At the MACE-MPA-0 (machine-learned potential) level, Hf3TiO8 (Pmm2) shows a formation energy of -3.51 eV/atom.
According to PET-MAD-S 1.6 (machine-learned potential), ordered Hf₀.₇₅Zr₀.₂₅O₂ (Pmm2) (under uniaxial strain of +0.5% in the [001] direction) has an energy relative to the unstrained cell of 0.282 meV/atom and a uniaxial stress, positive in tension of 1.553 GPa.
When In2O3 (Ia-3) is measured, the formation enthalpy is -925.79 kJ/mol (cubic, 298.15 K). According to r2SCAN meta-GGA, bixbyite In2O3 (Ia-3) (remark: doubtful: it includes the strain energy of another functional's geometry) has a formation energy of -1.87 eV/atom.
According to DFT (PBEsol), ordered Y₃Sc₀.₅In₀.₅N₄ (C2/m) (under uniaxial strain of +1.2% in the [001] direction) has a calculated smallest direct gap of 0.611 eV.
According to DFT (PBEsol), a two-dimensional structure of ordered Sn₀.₅Ge₀.₅Bi₂Se₄ (+1.2% equibiaxial in-plane strain) (remark: doubtful: the k-mesh, or the interpolation on it, may be too coarse) has a work function of 5.59 eV.
At the r2SCAN meta-GGA level, marcasite-type OsP₂ (+1.6% uniaxial deformation along [010], cell otherwise fixed) (remark: without LO-TO splitting) shows a highest zone-center phonon of 522 cm-1.
In experiments on CaTiO3 (Pnma), the formation enthalpy is -1660.6 kJ/mol (298 K). At the DFT-LDA level, CaTiO3 (Pm-3m) shows a formation energy of -3.52 eV/atom.
According to DFT (PBE), defect pyrochlore AgTaO₃ has a formation energy of -1.95 eV/atom.
At the r2SCAN meta-GGA level, NaLa₂FeO₆ (R-3) shows a largest spin moment on one atom of 2.576 μB.
At the DFT (PBE) level, Fe3P2O10 (C2/m) (+2% uniaxial strain along [100], other dimensions held) shows a density of states within about 0.4 eV of the Fermi level of 0.316 states/eV per atom, a spin polarisation near the Fermi level of -31.66 %, a largest spin moment on one atom of 3.901 μB, an energy relative to the unstrained cell of 1.202 meV/atom and a uniaxial stress, positive in tension of 2.071 GPa.
At the PET-OMat-S (machine-learned potential) level, Zn₃SO₂ (Cmc2₁) shows a volume of 14.6 Å³/atom.
According to r2SCAN+rVV10, Mn₃SeO₆ (R3) has a largest spin moment on one atom of 4.463 μB.
According to PBE+D3(BJ), MoPF (P-6m2) has a formation energy of -0.58 eV/atom.
At the r2SCAN meta-GGA level, CSn2N4 (Pm) shows a calculated smallest direct gap of 0.325 eV.
According to DFT (PBE), MoMnN (F222) has a volume of 11.1 Å³/atom.
At the BLYP level, GeZrO₄ (P-4m2) shows a calculated band gap of 0.53 eV.
According to PBE+U, Na4FeB2O6 (Pnnm) has a largest spin moment on one atom of 3.750 μB.
When unstrained FeSi (cubic FeSi (B20), P213) is measured, the smallest direct gap is 0.07 eV (single crystal, 7 K, spectroscopic ellipsometry). According to GW (G0W0 from PBEsol), ε-FeSi (under uniaxial strain of +0.8% in the [111] direction) (remark: doubtful: the gap is so narrow that the bands may be crossed or inverted) has a calculated smallest direct gap of 0.140 eV.
At the DFT-LDA level, CoNi3B2 (Fmm2) (+0.75% biaxial strain in the (001) plane) shows a magnetic moment of 0.11 μB/atom.
Measurements on La2TeO6 (P212121) find a band gap of 4.3 eV (powder, diffuse reflectance). At the GW (G0W0 from PBEsol) level, La₂TeO₆ (R-3) shows a calculated band gap of 5.67 eV.
Experiment gives unstrained TiO2 (I41/amd) a volume of 12.01 Å³/atom (diffraction). At the PET-OMAD-S (machine-learned potential) level, anatase TiO2 (I41/amd) (+1% uniaxial strain along [001]) shows a volume of 11.3 Å³/atom.
According to DFT (PBEsol), Ba₂RuNbO₆ (P4/mmm) (under uniaxial strain of +1% in the [110] direction) has a volume of 13.1 Å³/atom.
At the DFT (PBE) level, TaVC₂ (P4/mmm) shows a volume of 10.3 Å³/atom.
According to DFT (PBEsol), ordered Ga₀.₅Al₀.₅As₀.₅Sb₀.₅ (P3m1) (under 2 GPa pressure) has a lattice constant a of 4.119 Å, a lattice constant c of 27.18 Å, a density of 4.881 g/cm³, a mean distance to the nearest neighbour of 2.499 Å, a shortest distance from As to its first shell of neighbours of 2.438 Å and a longest distance from As to its first shell of neighbours of 2.493 Å.